{"compound": "Nb3As (niobium arsenide)", "space_group": "Pm-3n", "method": "PBEsol+SOC", "DOS within ~0.4 eV of E_F [states/eV per atom]": 0.725}
{"compound": "InAlSb2", "space_group": "R3m", "system": "(11-20) surface, 4.5 Å film", "method": "HSE06@PBE", "conduction band minimum below the vacuum level [eV]": 3.53}
{"compound": "BiTeCl (bismuth telluride chloride)", "space_group": "P6_3mc", "system": "neutral Cl vacancy defect, biaxial ε_∥ = +1.6%, (0001) plane in the ordered lattice's basis, cell size 24 atoms", "method": "PBE+D4", "remark": "doubtful: the moment doesn't fit the electron count, so bands are partly filled on this k-mesh", "net spin magnetic moment per cell [μB]": 0.527, "max. atomic spin moment m_s [μB]": 0.219}
{"compound": "TiNbGe2Si2", "space_group": "C2", "method": "PBEsol", "a [Å]": 4.882, "lattice parameter b [Å]": 8.416, "lattice parameter c [Å]": 4.982, "crystal density [g/cc]": 6.359, "mean nearest-neighbor separation [Å]": 2.578, "cell angle beta (conventional cell) [deg]": 119.2}
{"compound": "intermetallic MgPb", "space_group": "R-3m", "method": "PBE", "volume per atom [Å3/atom]": 26.9}
{"compound": "Ni2GeSi", "system": "(001) film, about 12 Å thick (on the ordered crystal's own axes), with Sn for the outermost Ge", "method": "PBEsol", "E_vac − E_F [eV]": 4.38}
{"compound": "CoMnN2 (cobalt manganese nitride)", "space_group": "R3m", "method": "SevenNet-l3i5 (machine-learned potential)", "formation energy from the elements [eV per atom]": -0.22}
{"compound": "MgZn3Te4", "space_group": "P-43m", "method": "SevenNet-l3i5 (machine-learned potential)", "volume per atom [Å3/atom]": 30.8}
{"compound": "MgInAlO4 (magnesium indium aluminum oxide)", "space_group": "Imma", "system": "neutral O vacancy defect (next to 2 Al, 1 In and 1 Mg), 28-atom cell, chemical potentials of the pure elements", "method": "PBE", "remark": "doubtful: it includes the strain energy of another functional's geometry", "formation energy [eV]": 4.78}
{"compound": "ordered Mg0.5Zn0.5I2", "space_group": "P2/m", "system": "2D form, 2-layer slab", "method": "LDA", "IP [eV]": 6.38}
{"compound": "CaZn2Sb2 (calcium zinc antimonide)", "space_group": "P-3m1", "method": "vdW-DF-cx", "DOS within ~0.4 eV of E_F [states/eV per atom]": 0.039}
{"compound": "intermetallic PdAu", "space_group": "R-3m", "system": "neutral Au vacancy defect, +0.8% biaxial strain in the (0001) plane (cubic {111}), 32-atom supercell, Au-rich conditions", "method": "r²SCAN", "remark": "doubtful: it includes the strain energy of another functional's geometry", "formation energy [eV]": 1.02}
{"compound": "MgSiP2 (magnesium silicon phosphide)", "space_group": "Pna2_1", "system": "(0 1 0) surface plane, d_slab = 4.0 Å", "experimental value": "bulk MgSiP2 (chalcopyrite, I-42d): band gap = 2.34 eV (UV-vis-NIR transmittance)", "method": "HSE06@PBE", "calculated min. direct gap [eV]": 2.448}
{"compound": "intermetallic RhAl3", "space_group": "Pm-3m", "system": "neutral antisite Al on the Rh sublattice, 32-atom host supercell", "method": "PBE", "DOS within ~0.4 eV of E_F [states/eV per atom]": 0.323}
{"compound": "Y2Sc5InN8 (yttrium scandium indium nitride)", "space_group": "C222", "system": "Ti incorporated on the Sc sublattice (site 2 of 4), Ti doping level: 20%", "method": "r²SCAN", "a [Å]": 6.521, "lattice parameter b [Å]": 9.137, "lattice parameter c [Å]": 6.528, "average distance from the impurity site to the 6 nearest atoms [Å]": 2.208, "relative change in volume per atom [%]": -2.486}
{"compound": "Ti2HfCN2", "space_group": "P-3m1", "method": "r²SCAN", "DOS within ~0.2 eV of E_F [states/eV per atom]": 0.314}
{"compound": "TiSiO4 (titanium orthosilicate)", "space_group": "Cmmm", "system": "(1 0 0) surface plane, d_slab = 6.3 Å", "method": "PBE", "specific surface energy [J/m2]": 0.36}
{"compound": "ordered Sc0.5Al0.5N", "space_group": "R-3m", "system": "Hf incorporated on the Sc sublattice, +2% equibiaxial strain in (0001) ∥ cubic {111}, replacing 1 in every 8", "method": "PET-MAD-S 1.6 (machine-learned potential)", "substitution energy E_sub [eV]": 0.24}
{"compound": "HfVSi4 (hafnium vanadium silicide)", "space_group": "Amm2", "system": "(0 1 0) surface plane, d_slab = 5.4 Å", "method": "PBE", "DOS within ~0.2 eV of E_F [states/eV per atom]": 0.715}
{"compound": "PtSSe", "space_group": "P2_1/m", "method": "PBE+D3(BJ)", "volume per atom [Å3/atom]": 18.6}
{"compound": "α-MoB2", "space_group": "P6/mmm", "system": "(11-20) surface, 10.6 Å film", "method": "vdW-DF-cx", "remark": "doubtful: it includes the strain energy of another functional's geometry", "specific surface energy [J/m2]": 2.71}
{"compound": "cubic BZO", "space_group": "Pm-3m", "method": "MACE-MPA-0 (machine-learned potential)", "incompressibility [GPa]": 150}
{"compound": "TiTaGe2 (titanium tantalum germanide)", "space_group": "Amm2", "system": "(0 1 0) surface plane, d_slab = 6.1 Å", "method": "PBE", "specific surface energy [J/m2]": 1.59}
{"compound": "GaAl2N3 (gallium aluminum nitride)", "space_group": "Cm", "method": "PBE", "remark": "doubtful: it includes the strain energy of another functional's geometry", "formation energy from the elements [eV per atom]": -1.21}
{"compound": "G-phase Hf6Ni16Ge7", "system": "In incorporated on the Ge sublattice (site 2 of 2), substituted fraction x = 1/7", "method": "PBE", "remark": "doubtful: it includes the strain energy of another functional's geometry", "substitution energy E_sub [eV]": 1.43}
{"compound": "K2BiSbF12", "space_group": "Cmmm", "method": "PBEsol", "calculated band gap [eV]": 3.34}
{"compound": "ZrNF (zirconium nitride fluoride)", "space_group": "F-43m", "system": "(1 1 0) surface plane, d_slab = 7.3 Å", "method": "PBEsol", "calculated band gap [eV]": 3.27}
{"compound": "CoZnO3 (cobalt zinc oxide)", "space_group": "R-3", "system": "neutral interstitial O, 40-atom cell, chemical potentials of the pure elements", "method": "SCAN", "remark": "doubtful: it includes the strain energy of another functional's geometry", "formation energy [eV]": 1.46}
{"compound": "Bi4Te2Se", "space_group": "R-3m", "system": "neutral antisite Bi on the Te sublattice, 28-atom cell, chemical potentials of the pure elements", "method": "PBE+D3(BJ)", "formation energy [eV]": 0.64}
{"compound": "L10 FePt", "space_group": "P4/mmm", "system": "(110) surface, 5.7 Å film", "method": "WC", "remark": "doubtful: it includes the strain energy of another functional's geometry", "specific surface energy [J/m2]": 2.67}
{"compound": "rutile-type magnesium fluoride", "system": "Sb incorporated on the Mg sublattice, (001)-oriented, in-plane biaxial strain of +1.5%, 1 of 8 sites doped", "method": "PBE", "a [Å]": 4.754, "lattice parameter c [Å]": 3.232, "average distance from the impurity site to the 6 nearest atoms [Å]": 2.339, "relative change in volume per atom [%]": 5.687}
{"compound": "Ni2HfTiO6 (nickel hafnium titanium oxide)", "space_group": "R3", "system": "Fe incorporated on the Ni sublattice (site 1 of 2), substituted fraction x = 1/8", "method": "PBEsol", "remark": "doubtful", "substitution energy E_sub [eV]": -0.02}